{"formula": "PtNi3Ge2Si2", "sg": "Amm2", "xc": "PBE", "DOS within ~0.2 eV of EF [states/eV per atom]": 0.301}
{"formula": "Al3NPAs", "sg": "P3m1, no. 156", "case": "+0.75% [0001] uniaxial strain", "xc": "MACE-MPA-0 (machine-learned potential)", "strain energy Es [meV atom⁻¹]": 0.532, "longitudinal stress in uniaxial tension (+) or compression (−) [GPa]": 1.271}
{"formula": "PdAuSn8", "sg": "C222, no. 21", "xc": "PBEsol", "unit-cell parameter a [Å]": 6.502, "lattice parameter b [Å]": 11.58, "lattice parameter c [Å]": 6.432, "calculated density [g/cc]": 8.594, "average nearest-neighbor distance ⟨dNN⟩ [Å]": 2.796, "shortest center-to-vertex distance in the Pd coordination polyhedron [Å]": 2.788}
{"formula": "ε-InSe", "sg": "P-6m2", "case": "-0.8% biaxial strain in the (0001) plane", "xc": "RPBE+D3", "calculated band gap [eV]": 0.45, "expt.": "unstrained InSe (P-6m2): band gap = 1.31 eV (4 K, near-band-edge photoluminescence peak)"}
{"formula": "VSnS4", "sg": "Cmmm, no. 65", "xc": "MS2", "remark": "doubtful: it includes the strain energy of another functional's geometry", "ΔEf [eV/atom]": -0.54}
{"formula": "TiVMoN3", "sg": "P3m1, no. 156", "case": "at p = 6 GPa", "xc": "PET-OMAD-S (machine-learned potential)", "average volume per atom [A^3/atom]": 9.0}
{"formula": "MgCoO2", "sg": "P3m1, no. 156", "xc": "rigid-ion Morse (force field)", "remark": "not the ground state; without LO-TO splitting", "highest optical phonon frequency at Γ [cm^-1]": 679}
{"formula": "ZrNbF6", "sg": "Fm-3m, no. 225", "case": "+3% equibiaxial strain in (001)", "xc": "PBE", "DOS within ~0.2 eV of EF [states/eV per atom]": 1.175, "strain energy Es [meV atom⁻¹]": 25.12, "average of the two in-plane principal stresses (tension taken as positive) [GPa]": 6.693}